{"formula": "cubic Ba2 Ir1 Mg1 O6", "sg": "Fm3̄m", "xc": "SCAN", "remark": "not the ground state", "magnetic moment per atom [μB per atom]": 0.00}
{"formula": "CrPSe4", "case": "sheet, +6% biaxial strain in its plane", "xc": "MS2", "magnetic moment per atom [μB per atom]": 0.50}
{"formula": "cubic perovskite KMnF3", "sg": "Pm-3m", "case": "on the lattice of RbMnF3", "xc": "DFT (PBE)", "magnetic moment per atom [μB per atom]": 0.00}
{"formula": "A15 V3Ga", "sg": "Pm-3n", "xc": "DFT-LDA", "magnetic moment per atom [μB per atom]": 0.00}
{"formula": "Pb2MnHgO4", "sg": "P4/mmm", "case": "at 7.5 GPa", "xc": "DFT (PBE)", "magnetic moment per atom [μB per atom]": 0.00}
{"formula": "CaCu5-type LaCo₅", "sg": "P6/mmm", "xc": "DFT (PBEsol)", "magnetic moment per atom [μB per atom]": 1.14, "experiment": "saturation moment per atom = 1.41 μB (4.2 K, magnetization)"}
{"formula": "tetragonal Ca1 Mn1 Sn1", "sg": "P4/nmm", "xc": "DFT (PBEsol)", "remark": "not the ground state", "magnetic moment per atom [μB per atom]": 1.23}
{"formula": "tetragonal Cu1 Mg14 Mn1 O16", "sg": "P4/mmm", "case": "-2.4% biaxial (001) strain at constant perpendicular cell length", "xc": "rVV10", "remark": "doubtful", "magnetic moment per atom [μB per atom]": 0.15}
{"formula": "monoclinic Ni5 Pd2", "sg": "C2/m", "case": "ferromagnetic", "xc": "r2SCAN meta-GGA", "magnetic moment per atom [μB per atom]": 0.64}
{"formula": "Bi2 Mn1 S4", "case": "two-dimensional structure", "xc": "PBEsol+U", "magnetic moment per atom [μB per atom]": 0.71}
{"formula": "trigonal Co4 Fe3 Ni2 Si3", "sg": "P3̄m1", "xc": "DFT (PBEsol)", "magnetic moment per atom [μB per atom]": 1.12}
{"formula": "wurtzite nickel oxide", "case": "at the lattice parameters of ZnO", "xc": "PBE+U", "magnetic moment per atom [μB per atom]": 1.00}
{"formula": "tetragonal Co1 Ni6 Pt1", "sg": "P4/mmm", "xc": "r2SCAN meta-GGA", "magnetic moment per atom [μB per atom]": 0.83}
{"formula": "Co3Cu3Cd2N2", "sg": "P-4m2", "case": "+0.8% biaxial strain in the (001) plane", "xc": "DFT (PBEsol)", "magnetic moment per atom [μB per atom]": 0.19}
{"formula": "tetragonal Cd1 Gd2 Pd2", "sg": "P4/mbm", "xc": "PBE+U", "magnetic moment per atom [μB per atom]": 2.99}
{"formula": "tetragonal Cs1 Mn2 P2", "sg": "I4/mmm", "case": "AFM, alternating (100) planes", "xc": "DFT (PBEsol)", "magnetic moment per atom [μB per atom]": 0.00}